Computed values

crystal; space group; system; method; remark; result; expt.
C20H14S2; P21/c; under an applied pressure of 3 GPa; rVV10; -; orientationally averaged effective hole mass (harmonic average) 1.513 m₀; -
TaHf2C2N; Imm2; -; PET-MAD-S 1.6 (machine-learned potential); -; bulk modulus B0 215 GPa; -
SnSi7C3Ge5; R3m; -; DFT (PBEsol); -; bulk modulus B0 95 GPa; -
Li2AgF3; P-3m1; at 4.5 GPa; r²SCANh; -; calculated electronic band gap 3.6 eV; -
Ag6SbPTe6; R3m; -; PBE0@PBE; -; calculated electronic band gap 1.6 eV; -
C5Cl3BrOS; P21/c; -; rVV10; -; average volume per atom 19 Å3/atom; -
beta-diplatinum silicide; -; shear strain of +4.5% between the [1-100] and [11-20] directions; r2SCAN meta-GGA; -; "mean distance to the closest neighbouring atom 2.401 Å; shortest Pt–X distance (X in the first shell) 2.346 Å; maximum first-shell bond length around platinum 2.881 Å"; -
V5Ru3; P4/mmm; +2.25% biaxial strain in the (001) plane; r2SCAN meta-GGA; -; out-of-plane strain normal to (001) -1.654 %; -
hydrogen iodide (HI); Pnma; -; DFT-LDA; -; average volume per atom 24 Å3/atom; HI (C2/c): volume 28.91 Å³/atom (diffraction)
MnC18N5H16O4; P-1; +1.5% uniaxial strain along [001]; rVV10; doubtful: the cell isn't fully relaxed; total magnetic moment per atom 0.1 μB per atom; -
Pb5S2SeTe2; I4mm; +0.8% biaxial strain in the (110) plane; r2SCAN meta-GGA; -; "orientationally averaged effective hole mass (harmonic average) 0.316 m₀; strain energy Es 1.100 meV/atom; avg. in-plane stress (+ = tension) 0.737 GPa"; -
C10H12N2; Cc; at 0.5 GPa; GW (G0W0 from r²SCAN); -; calculated lowest direct band-gap energy E_dir 5.009 eV; -